Calculated properties

- K2BO3 (space group P63/mmc): r2SCAN meta-GGA average volume per atom 17 Å3/atom
- triclinic V3(PO4)2 (space group P-1): r2SCAN+U shortest P–O distance 1.51 Å, shortest V–O distance 2.07 Å
- triclinic RbInAs2O7 (space group P-1): r2SCAN meta-GGA formation energy per atom -1.7 eV per atom
- monoclinic C5H5Ag2Cl2NS (space group P21/c): r2SCAN+rVV10 average volume per atom 13 Å3/atom; vs expt.: volume 13.36 Å³/atom (293 K, diffraction)